| formula | space group | case | theory | remark | result | measured |
|---|---|---|---|---|---|---|
| trigonal In₂NP | P3m1, #156 | +1.5% biaxial strain in the (0001) plane | LAK | - | calculated band gap 0.00 eV | - |
| YZrC2 | P4/mmm | - | vdW-DF-cx | - | volume 14.2 Å³ per atom | - |
| rhombohedral Pb₂GeSi₂ | R3̄m, #166 | - | TM | doubtful: it includes the strain energy of another functional's geometry | formation energy 0.29 eV per atom | - |
| cubic Ba₂TlTaO₆ | Fm3̄m, #225 | - | DFT-PBEsol | - | highest zone-centre vibration of the computed cell 801.8 cm⁻¹ | - |
| cubic PdSi₂ | Fm3̄m, #225 | - | MS0 | - | calculated band gap 0.00 eV | - |
| monoclinic mercuric cyanamide | P2₁/c, #14 | - | hybrid DFT (HSE06) | - | calculated smallest direct gap 3.422 eV | - |
| CdHg2Zn2Se5 | I-4m2 | -1% biaxial strain in the (001) plane | DFT-PBEsol | - | energy relative to the unstrained cell 0.858 meV/atom; mean in-plane stress, positive in tension -0.535 GPa | - |
| orthorhombic K₂MgH₃F | Immm, #71 | at 4.5 GPa | HSE06+BSE | - | binding energy of the lowest direct exciton 0.796 eV; energy of the lowest bright exciton 4.492 eV; refractive index at 589 nm with excitons 1.881 | - |
| orthorhombic ordered Ba₀.₅Sr₀.₅Al₂S₂Se₂ | C222, #21 | - | hybrid DFT (HSE06) | - | formation energy -1.55 eV per atom | - |
| hexagonal NbMo₃Ru₄ | P6̄m2, #187 | - | MACE-MPA-0 (machine-learned potential) | - | formation energy 0.07 eV per atom | - |
| cubic ordered ScAl₀.₅Ga₀.₅ | Fm3̄m, #225 | - | DFT-PBEsol | - | density of states within about 0.2 eV of the Fermi level 0.407 states/eV per atom; mean Fermi velocity 3.115 10⁵ m/s | - |
| MgSiO3 | R3c | at 4.5 GPa | DFT (r2SCAN) | - | volume 8.2 Å³ per atom | MgSiO3 (Pbca) at ambient pressure: volume 10.40 Å³/atom (diffraction) |
| Y3In | P4/mmm | - | DFT (r2SCAN) | - | resistivity times mean free path, ρλ (in the basal plane) 18.43 10⁻¹⁶ Ω m² | - |
| AlB2-type niobium diboride | - | +1.6% biaxial strain in the (10-10) plane, other dimensions held | DFT (r2SCAN) | - | mean distance to the nearest neighbour 2.014 Å; shortest distance from Nb to its first shell of neighbours 2.461 Å; longest distance from Nb to its first shell of neighbours 2.477 Å | - |
| triclinic V₂TaWGe₈ | P1̄, #2 | - | HSE12 | - | calculated band gap 0.00 eV | - |
| trigonal ordered In₀.₇₅Ga₀.₂₅Sb₀.₅As₁.₅ | P3m1, #156 | on the lattice of In3GaAl2As6 | DFT-PBEsol | - | lowest optical phonon at the zone centre (negative if imaginary) -47.95 cm⁻¹ | - |
| Sc2NbVO7 | Cm | - | HISS | - | magnetic moment 0.18 μB per atom | - |
| orthorhombic Cs₄BiAsSb₄ | Fmm2, #42 | - | DFT-PBEsol | - | calculated band gap 0.25 eV | - |
| tetragonal ordered Sr₂Zn₀.₅Mg₀.₅ | P4/mmm, #123 | - | MACE-MPA-0 (machine-learned potential) | - | lowest optical phonon at the zone centre (negative if imaginary) 41.22 cm⁻¹ | - |
| trigonal B₃AlAsSb₃ | P3m1, #156 | - | WC | doubtful: it includes the strain energy of another functional's geometry | formation energy 0.36 eV per atom | - |
| orthorhombic Sr₂PtP | Amm2, #38 | - | DFT (r2SCAN) | - | formation energy -1.04 eV per atom | - |
| tetragonal AgCuAl₂Te₄ | I4̄, #82 | +3% biaxial strain in the (100) plane | DFT (r2SCAN) | - | lattice constant c 12.48 Å; density 5.148 g/cm³; mean distance to the nearest neighbour 2.652 Å; shortest distance from Te to its first shell of neighbours 2.619 Å; longest distance from Te to its first shell of neighbours 2.794 Å; strain normal to the (100) plane -3.606 % | - |
| tetragonal ordered Cd₀.₂Mg₀.₈S₀.₈Se₀.₂ | I4̄m2, #119 | -3% biaxial strain in the (110) plane | DFT (r2SCAN) | - | strain normal to the (110) plane 3.938 % | - |
| rhombohedral ordered AlAs₀.₂Sb₀.₈ | R3m, #160 | at 3 GPa | DFT (r2SCAN) | without LO-TO splitting | highest zone-center phonon 377 cm⁻¹ | - |